Computed values

According to DFT-r2SCAN, an Y<sub>3</sub>Si<sub>2</sub>(221) slab (space group P4/mbm, #127) has a specific surface energy of 1.26 J m-2.
According to DFT-r2SCAN, a La<sub>2</sub>Rh<sub>3</sub>Ga(11-23) slab (space group R-3m, #166) has a specific surface energy of 1.27 J m-2.
According to DFT-r2SCAN, Ba<sub>24</sub>NbMo<sub>7</sub>O<sub>48</sub> (space group P1, #1) has a shear modulus μ of 37 GPa and a Young's modulus of 97 GPa.
At the DFT-r2SCAN level, Sc2NiIr5B2 (space group P4/mbm) (no spin) shows a formation energy per atom of -0.74 eV atom⁻¹.
According to DFT-r2SCAN, Zr16PdAs15 (space group Im-3m) has a formation energy per atom of -1.23 eV atom⁻¹.
According to r2SCAN+rVV10, a Hg<sub>2</sub>SiS<sub>4</sub>(101) slab (space group I-42m, #121) has an ionization potential of 6.45 eV.
At the DFT-PBEsol level, ScZr3N (space group Pm-3m) shows a compression modulus of 133 GPa.
At the DFT-r2SCAN level, Ni<sub>5</sub>Zn<sub>2</sub>Sb (space group I4/mmm, #139) shows a formation energy per atom of -0.16 eV atom⁻¹.
At the r2SCAN+U level, a Sc<sub>3</sub>CrO<sub>6</sub>(21-34) slab (space group R-3, #148) shows an ionization potential of 4.61 eV.
At the DFT-r2SCAN level, Pt7SnSi2 (space group I4/mmm) shows a compression modulus of 223 GPa.
At the DFT-r2SCAN level, Y2Pd5Au5 (space group C2/m) shows a V/N of 17.6 Å3/atom.
At the r2SCAN+rVV10 level, Zr<sub>2</sub>Se (space group P6<sub>3</sub>/mmc, #194) shows a V/N of 21.7 Å3/atom. Experimentally, Zr2Se (Pnnm) has a volume of 19.91 Å³/atom (diffraction).
At the the study of a defect (r2SCAN+rVV10, against HSE06's band edges) level, Li on Cd's site in Cd2ZnTe3 (space group Cc) shows a defect formation energy at mid-gap under the most favorable growth conditions of 0.06 eV and a mid-gap defect formation energy minimised over sites and allowed chemical potentials of 0.06 eV.
According to r2SCAN+rVV10, ilmenite-type TiSnO<sub>3</sub> has a compression modulus of 44 GPa. Experiment gives it a bulk modulus of 23 GPa (synchrotron powder diffraction in a diamond anvil cell to 19 GPa).
At the DFT-r2SCAN level, hexagonal MoSi<sub>2</sub> shows a mass density of 6.33 g cm⁻³, a ΔE vs. competing phases of 30 meV/atom and a cohesive energy of 5.43 eV atom⁻¹. As measured, it has a density of 6.29 g/cm³ (C40, hexagonal, X-ray).
According to HSE06+D3, As2Se3 (space group R-3m) has a V/N of 21.6 Å3/atom. Experiment gives As2Se3 (P21/c) a volume of 25.93 Å³/atom (diffraction).
According to DFT-HSE06, K<sub>4</sub>Zr<sub>5</sub>O<sub>12</sub> (space group P-3m1, #164) has a computed minimum direct band gap of 4.64 eV.
According to DFT-r2SCAN, Y<sub>4</sub>N<sub>3</sub>S (space group R-3m, #166) has a V/N of 16.2 Å3/atom.
According to r2SCAN+rVV10, ZnPSeS2 (space group C2/m) (remark: no self-trapped carrier was found) has a self-trapping energy of the hole polaron of 0.00 eV.
According to DFT-r2SCAN, the (110) surface of TaGe (space group Pnma) (slab: large) has a r²SCAN adsorption energy of O of -0.848 eV.
At the DFT-r2SCAN level, a Be<sub>8</sub>Sn<sub>7</sub>GeAs<sub>12</sub>P<sub>4</sub>(032) slab (space group P1, #1) (remark: may be polar) shows a specific surface energy of 0.92 J m-2.
At the DFT-r2SCAN level, V<sub>5</sub>Si<sub>3</sub>B (space group P6<sub>3</sub>/mcm, #193) shows a mass density of 5.43 g cm⁻³, a ΔE vs. competing phases of 1 meV/atom, a cohesive energy of 5.52 eV atom⁻¹ and an electronic DOS g(E<sub>F</sub>) of 0.56 per eV per atom.
At the DFT-r2SCAN level, ThFe2Si2 (space group I4/mmm) shows a compression modulus of 126 GPa.
At the DFT-r2SCAN level, Fe2Co5Ni5 (space group C2/m) shows a mean energy for a set of vacant lattice sites of 1.69 eV.